crystal, symmetry, system, lab value, theory, remark, result
Bi₄NO₄Br, #12, -, -, LDA, -, atomic volume 17.7 Å^3/atom
ThAu2Al2, P4/nmm, -1.5% biaxial strain in the (110) plane, -, r²SCAN, without LO-TO splitting, maximum zone-center phonon frequency (no LO-TO splitting) 349 cm^-1
BaLi4La, F-43m, -, -, GGA-PBE, -, electronic density of states near the Fermi level (within about 0.2 eV) 1.138 states/eV per atom
Zr₂S₃Se, #156, -, -, PET-MAD-S 1.6 (machine-learned potential), doubtful: it includes the strain energy of another functional's geometry, formation enthalpy -1.76 eV per atom
CoIrNi₂Si₈, #166, -, -, r²SCAN, -, electronic density of states near the Fermi level (within about 0.4 eV) 0.182 states/eV per atom
Pb₃SnRu₂O₉, #123, +1% biaxial strain in the (110) plane, -, GGA-PBEsol, -, unit-cell parameter a 3.989 Å; unit cell dimension c 12.06 Å; ρ_calc 9.404 g/cc; mean nearest-neighbour distance 2.140 Å; shortest Ru–X distance (X in the first shell) 1.947 Å; distance from Ru to its farthest first-shell neighbor 1.994 Å
LuCoMnO4, R3m, -, -, WC, -, net spin moment 0.98 Bohr magnetons per atom
Pt₃Ni₃GeSi₅, #6, +1.2% shear strain between [010] and [001], -, GGA-PBEsol, -, mean nearest-neighbour distance 2.395 Å; shortest Si–X distance (X in the first shell) 2.335 Å; distance from Si to its farthest first-shell neighbor 3.040 Å
FeZn₃Ni₃Ge, #99, on the lattice of FeCo3Ni3Ge, -, GGA-PBEsol, -, net spin moment 0.32 Bohr magnetons per atom
HfZrO4, P-4m2, -, -, GGA-PBE, -, formation enthalpy -3.49 eV per atom
wurtzite ZnS, P63mc, -, "shear modulus 33.3 GPa (single crystal), Young's modulus 87.3 GPa (single crystal), C11 122 GPa (single crystal, ultrasonic), C12 59 GPa (single crystal, ultrasonic), C13 50.9 GPa", LDA, -, Hill-averaged shear modulus G_H 36.35 GPa; Young's modulus (Voigt–Reuss–Hill average) 95.74 GPa; C11 139.1 GPa; C12 67.98 GPa; C13 51.76 GPa
RbMgScN2, P-4m2, -, -, GGA-PBE, -, static dielectric constant ε_0 12.5
Gd₅Al₂Sb₆, #55, -, -, PBE+U, -, net spin moment 2.88 Bohr magnetons per atom
Mg₃ZnO₄, #123, -2.4% uniaxial strain along [001], -, PET-OMat-S (machine-learned potential), -, energy relative to the unstrained structure 3.749 meV atom⁻¹; uniaxial stress (tension positive) -5.327 GPa
HfSnO₄, #65, -, -, GW (G0W0@PBE), -, calculated band gap 3.69 eV
Ta₃NbC₄, #47, -, -, PET-MAD-S 1.6 (machine-learned potential), -, Hill-averaged shear modulus G_H 135.5 GPa; Young's modulus (Voigt–Reuss–Hill average) 343.6 GPa